Yb-211 (BaYb₂CuO₅) was studied in r2SCAN+U, corrected for spin-orbit coupling, where its ΔH_f equals -2.86 eV/atom.
Within r2SCAN+D3, ordered Ba₀.₉Sr₀.₁TiO₃ in P4 is found to have a calculated energy band gap of 2.25 eV.
Within rVV10, alpha-Bi₂Mo₃O₁₂ (remark: it relaxed far from the starting structure) is found to have an atomic volume of 14.8 Å³ per atom. In the lab, it shows a volume of 13.99 Å³/atom (diffraction).
Within vdW-DF3-opt2, rock-salt CrN in Fm-3m is found to have a shear modulus of a randomly oriented polycrystal of 154 GPa, a polycrystalline Young's modulus E of 386 GPa and a ν_iso of 0.258. Experimentally, it has a Young's modulus of 400 GPa (298 K). Experimentally, CrN (Fm-3m) has a Poisson's ratio of 0.22 (film).
Within BLYP, RbAuI₃ in C2/m (remark: it relaxed far from the starting structure) is found to have a calculated direct gap E_g^dir of 0.80 eV.
tetragonal zircon BiVO₄ was studied in HSE06+D3, where its compression modulus equals 133 GPa. When BiVO4 (C2/c) is measured, the bulk modulus is 150 GPa.
Within r²SCAN, orthorhombic perovskite LaGaO₃ is found to have a ΔH_f of -2.96 eV/atom.
Within r2SCAN+D4, Reuss's bound, as under hydrostatic pressure, 2H-SnS2 in P-3m1 is found to have a compression modulus of 23 GPa. In the lab, it shows a bulk modulus of 27.9 GPa.